Compound, Symmetry, Case, Functional, Remark, Result, lab value
SnCl3, C2/m, at 4 GPa, rVV10, "doubtful: the cells may differ in a second way, such as a distortion that only some of them made, so their differences needn't come from the stated change; without LO-TO splitting", highest zone-center phonon frequency 351 cm-1, -
Ta3Ir2NiZnAl2, Amm2, -, vdW-DF-cx, -, formation energy -0.53 eV/atom, -
Cd1 Cs2 F6 Rb1, "C2/m, no. 12", -, GGA-PBEsol, -, density of states within about 0.2 eV of the Fermi level 0.874 states/eV per atom, -
Co, "R-3m, no. 166", -, MS0, -, theoretical band gap 0.00 eV, "Co (P63/mmc): band gap = 0 eV (a metal, no gap)"
Ga2 In1 Sn1, "P4/mmm, no. 123", -, r²SCAN, doubtful, mean Fermi velocity 11.67 10⁵ m/s, -
Ge2 Hf1 Sb2 Zr1, "P4mm, no. 99", -, PET-MAD-S 1.6 (machine-learned potential), -, elastic constant C44 80.79 GPa; Poisson's ratio (Hill average) 0.177; longitudinal speed of sound in a polycrystal 4.675 km/s; transverse speed of sound in a polycrystal 2.928 km/s; elastic Debye temperature 348.0 K, -
Cl1 F3 Pt2 Te2, "P1, no. 1", -, r2SCAN+rVV10, -, shear modulus (Hill average) 12.25 GPa; Young's modulus (Hill average) 32.27 GPa; highest zone-centre vibration of the computed cell 427.1 cm⁻¹; Poisson's ratio (Hill average) 0.317, -
Bi1 Hf1 Ti2, "P4/mmm, no. 123", -, LAK, -, formation energy 0.02 eV/atom, -
CdHgS2, P3m1, 2 + 2 superlattice, r²SCAN, -, volume 25.7 Å³/atom, -
MgGa2, P6/mmm, -, PET-OMat-S (machine-learned potential), without LO-TO splitting, highest zone-center phonon frequency 169 cm-1, -
V3C2N, Immm, +1.5% biaxial strain in the (001) plane, HSE, -, lowest optical phonon at the zone centre (negative if imaginary) -177.0 cm⁻¹, -
Cu3 Ni1 Sc4, "P4/mmm, no. 123", -, PET-OMat-S (machine-learned potential), -, volume 16.8 Å³/atom, -